compound & symmetry & system & method & remark & result & observed \\
\hline
ordered HgS$_{0.25}$Se$_{0.375}$Te$_{0.375}$ & No. 6 & cell parameters taken from Cd$_{8}$S$_{2}$Se$_{3}$Te$_{3}$ & GGA-PBE & - & average distance from each atom to its closest neighbor 2.673 Å; ⟨d⟩ from the Hg site to its 4 NNs 2.729 Å & - \\
RuNiSi2 & P4/mmm & at 1.5 GPa & r²SCAN & without LO-TO splitting & highest optical phonon frequency at Γ 460 cm⁻¹ & - \\
ZrSi$_{5}$N$_{8}$ & No. 82 & cell parameters taken from GeSi$_{5}$N$_{8}$ & GGA-PBE & without LO-TO splitting & highest optical phonon frequency at Γ 1020 cm⁻¹ & - \\
Li$_{2}$NiZrO$_{4}$ & No. 12 & uniaxially strained by -1.6% along [010] & GGA-PBE & - & first-shell Ni bond distance (max.) 2.136 Å; mean lateral strain ε$_{lat}$ 0.345 % & - \\
MgCNi$_{3}$ & No. 221 & - & GGA-PBE & - & average volume per atom 11.1 Å3/atom & - \\
Ni$_{3}$Fe & No. 166 & - & PET-OMat-S (machine-learned potential) & - & average volume per atom 11.0 Å3/atom & Ni3Fe (Pm-3m): volume 11.14 Å³/atom (diffraction) \\
ordered Cs$_{0.5}$Na$_{0.5}$H & No. 166 & - & PET-OMat-S (machine-learned potential) & - & lowest Γ-point phonon frequency excluding acoustic modes (imaginary reported as negative) 38.96 cm⁻¹ & - \\
θ-Ga$_{2}$Cu & No. 123 & - & r²SCAN & - & mean density of states in a window of roughly ±0.2 eV centred on E$_{F}$ 0.295 states/eV per atom; Fermi velocity averaged over the Fermi surface 11.43 10⁵ m/s & - \\
V$_{3}$WSi$_{8}$ & No. 71 & - & MACE-MPA-0 (machine-learned potential) & - & average volume per atom 13.0 Å3/atom & - \\
ordered PbHf$_{0.5}$Ti$_{0.5}$O$_{3}$ & No. 123 & at 5 gigapascals & GGA-PBEsol & - & a 4.005 Å; c 7.924 Å; mass density 9.625 g cm⁻³; average distance from each atom to its closest neighbor 2.120 Å; shortest Pb nearest-neighbour distance 2.751 Å; first-shell Pb bond distance (max.) 2.884 Å & - \\
La$_{2}$PbSnS$_{6}$ & No. 14 & - & RPBE & - & calculated VBM–CBM gap 0.00 eV & - \\
Ge2SeTe & R-3m & at 1 GPa & B3LYP & - & calculated VBM–CBM gap 1.06 eV & - \\
HfTiS4 & P-3m1 & -1% biaxial strain in the (0001) plane & rev-vdW-DF2 & - & average volume per atom 20.1 Å3/atom & - \\
Mn2PCl & P3m1 & spins alternating (0001) planes & GGA-PBEsol & - & average volume per atom 14.3 Å3/atom & - \\
L10 FePd & P4/mmm & at 7.5 GPa & r²SCAN & - & average volume per atom 13.2 Å3/atom & - \\
WAg & Cmmm & - & r²SCAN & - & mean density of states in a window of roughly ±0.2 eV centred on E$_{F}$ 0.662 states/eV per atom; Fermi velocity averaged over the Fermi surface 5.982 10⁵ m/s & - \\
Ru4Rh2CoIrAl8 & Cmmm & - & SevenNet-l3i5 (machine-learned potential) & - & arithmetic mean of the Voigt and Reuss shear moduli 70.50 GPa; polycrystalline Young's modulus (Hill) 190.9 GPa & - \\
Pb$_{2}$Si$_{4}$C$_{3}$Ge$_{3}$ & No. 156 & at 1.5 gigapascals & rev-vdW-DF2 & - & average volume per atom 17.6 Å3/atom & - \\
NaAgFBr & No. 160 & - & GGA-PBEsol & without LO-TO splitting & highest optical phonon frequency at Γ 191 cm⁻¹ & - \\
TiSnS$_{2}$Se$_{2}$ & No. 8 & uniaxial strain ∥ [100]: -3.6%, transverse dimensions constant & PET-OMat-S (machine-learned potential) & - & E$_{strain}$ 6.605 meV/atom; uniaxial stress (tension positive) -2.566 GPa & - \\
MgCdS2O8 & Amm2 & - & SevenNet-l3i5 (machine-learned potential) & - & heat of formation -1.61 eV per atom & - \\
PbGe & No. 216 & - & revPBE & without LO-TO splitting & highest optical phonon frequency at Γ 164 cm⁻¹ & - \\
ZnSnSb2 & I-42d & - & PET-OMat-S (machine-learned potential) & - & heat of formation -0.05 eV per atom & - \\
L10 TiGa & P4/mmm & +2.4% uniaxial strain along [001], other dimensions held & r²SCAN & without LO-TO splitting & highest optical phonon frequency at Γ 252 cm⁻¹ & - \\